Calculated properties

Task: estimate the r²SCAN+rVV10 result for PbGeO3 [#59].
Answer: theoretical density 7.752 g cm⁻³, mean nearest-neighbor separation 1.838 Å, lattice parameter a 4.713 Å, unit cell dimension b 5.605 Å, c-axis lattice parameter 5.317 Å and mean distance d_avg of the 3 nearest atoms from the Ge site 1.716 Å
In experiments on PbGeO3 (phase not stated), the density is 6.54 g/cm³ (single crystal).

Task: estimate the DFT-PBEsol result for ScPdAs2 [#129].
Answer: theoretical density 7.314 g cm⁻³, mean nearest-neighbor separation 2.686 Å, lattice parameter a 3.898 Å, c-axis lattice parameter 9.004 Å and mean distance d_avg of the 12 nearest atoms from the Sc site 2.934 Å

Task: estimate the DFT-PBEsol result for Ca2NiZn2 [#71].
Answer: theoretical density 4.366 g cm⁻³, mean nearest-neighbor separation 2.709 Å, lattice parameter a 4.253 Å, unit cell dimension b 5.194 Å, c-axis lattice parameter 9.283 Å and mean distance d_avg of the 4 nearest atoms from the Ni site 2.469 Å

Q: What does DFT-r2SCAN give for NbAs2 [#12] (started as C2)?
A: The theoretical density is 7.387 g cm⁻³, the mean nearest-neighbor separation is 2.609 Å, the lattice parameter a is 9.370 Å, the unit cell dimension b is 3.415 Å, the c-axis lattice parameter is 7.836 Å and the lattice parameter β (conventional cell) is 119.5 deg.
In the lab, it shows a density of 7.41 g/cm³ (monoclinic) and a = 9.356, b = 3.383, c = 7.797 Å (powder X-ray diffraction, on the paper's own axes).

Q: What does DFT-r2SCAN give for SrPdAl3 [I4mm]?
A: The theoretical density is 4.369 g cm⁻³, the mean nearest-neighbor separation is 2.690 Å, the lattice parameter a is 4.358 Å, the c-axis lattice parameter is 11.00 Å and the mean first-shell distance ⟨R⟩ for the Al site is 2.541 Å.

Task: estimate the DFT-HSE06 result for BaZrO3 [#11].
Answer: theoretical density 4.140 g cm⁻³, mean nearest-neighbor separation 2.086 Å, lattice parameter a 5.961 Å, unit cell dimension b 5.736 Å, c-axis lattice parameter 6.799 Å and lattice parameter β (conventional cell) 107.4 deg
In experiments on BaZrO3 (Pm-3m), the density is 6.26 g/cm³ (pycnometry).

Q: What does r²SCAN+D3(BJ) give for HfO3 [Cmcm]?
A: The theoretical density is 8.154 g cm⁻³, the mean nearest-neighbor separation is 1.823 Å, the lattice parameter a is 3.995 Å, the unit cell dimension b is 14.40 Å, the c-axis lattice parameter is 3.208 Å and the mean first-shell distance ⟨R⟩ for the O site is 1.949 Å.

Q: What does DFT-r2SCAN give for Ca2ZrO4 [#139]?
A: The theoretical density is 3.870 g cm⁻³, the mean nearest-neighbor separation is 2.095 Å, the lattice parameter a is 4.086 Å, the c-axis lattice parameter is 12.10 Å and the mean distance d_avg of the 6 nearest atoms from the Zr site is 2.058 Å.

Q: What does DFT-PBEsol give for Eu2Ni3 [#164]?
A: The theoretical density is 7.390 g cm⁻³, the mean nearest-neighbor separation is 2.476 Å, the lattice parameter a is 4.003 Å, the c-axis lattice parameter is 7.773 Å and the mean first-shell distance ⟨R⟩ for the Eu site is 2.667 Å.

Q: What does DFT-PBEsol give for Pt4Co2PdNi [#38]?
A: The theoretical density is 16.38 g cm⁻³, the mean nearest-neighbor separation is 2.622 Å, the lattice parameter a is 4.356 Å, the unit cell dimension b is 5.383 Å, the c-axis lattice parameter is 9.191 Å and the mean distance d_avg of the 12 nearest atoms from the Pt site is 2.675 Å.

Task: estimate the DFT-r2SCAN result for Sr2Mg2ZnGa3Si4 [#8].
Answer: theoretical density 4.133 g cm⁻³, mean nearest-neighbor separation 2.710 Å, lattice parameter a 16.10 Å, unit cell dimension b 4.532 Å, c-axis lattice parameter 7.592 Å and lattice parameter β (conventional cell) 117.7 deg

Q: What does DFT-r2SCAN give for LiZnIn2 [R-3m]?
A: The theoretical density is 6.033 g cm⁻³, the mean nearest-neighbor separation is 2.939 Å, the lattice parameter a is 3.239 Å, the c-axis lattice parameter is 27.45 Å and the mean distance d_avg of the 12 nearest atoms from the Li site is 3.112 Å.